Computed values

Within BEEF-vdW, PtF$_2$ [Pa$\bar{3}$] is found to have an E$_f$ of -0.73 eV per atom.
C$_3$H$_{20}$N$_4$Se$_{10}$ [Fmm2] (same cell size and shape as C$_3$H$_{20}$N$_4$S$_{10}$) was studied in r2SCAN+rVV10, where its calculated smallest direct gap equals 1.328 eV.
BaFeCoP$_2$O$_8$ [R3] was studied in CHGNet 0.3.0 (machine-learned potential), where its VRH shear modulus G equals 22.03 GPa, its Hill-averaged Young's modulus equals 57.97 GPa, its C11 equals 107.2 GPa, its C12 equals 55.32 GPa, its C13 equals 31.89 GPa and its C33 equals 56.31 GPa.
MoNb$_2$Si$_3$Ge$_3$ [C2] was studied in r2SCAN+SOC, where its E$_f$ equals -0.33 eV per atom.
Ni$_3$Li [Pmm2] was studied in DFT (LDA), where its calculated energy gap equals 0.00 eV.
Li$_2$SnO$_3$ [Cmc2$_1$] was studied in DFT (LDA), where its calculated smallest direct gap equals 2.070 eV.
SnGe$_4$Si$_7$ [P3m1] (-1.5% biaxial strain parallel to (0001)) was studied in DFT-PBEsol, where its strain energy E$_s$ equals 5.787 meV per atom and its mean in-plane stress σ$_∥$ (positive = tensile) equals -2.607 GPa.
Measurements on SF6 (C2/m) at ambient pressure find a volume of 12.64 Å³/atom (diffraction). Within r2SCAN+D3(BJ), bcc SF$_6$ (P = 4 GPa) (remark: doubtful: the pseudopotential, basis or grid may have caused an error) is found to have a volume per atom of 11.5 Å^3/atom.
Within r2SCAN+D3(BJ), W$_2$MoSe$_4$Te$_2$ [P3m1] is found to have an E$_f$ of -0.47 eV per atom.
MoCo$_2$Pt [P4/mmm] was studied in RPA@PBEsol (remark: doubtful: it includes the strain energy of another functional's geometry), where its E$_f$ equals -0.02 eV per atom.
Y2C3N6 [C2/m] was studied in DFT-HSE06, where its calculated energy gap equals 3.63 eV.
Within DFT-r2SCAN, Zr$_3$InN [Pm$\bar{3}$m] is found to have a volume per atom of 18.3 Å^3/atom.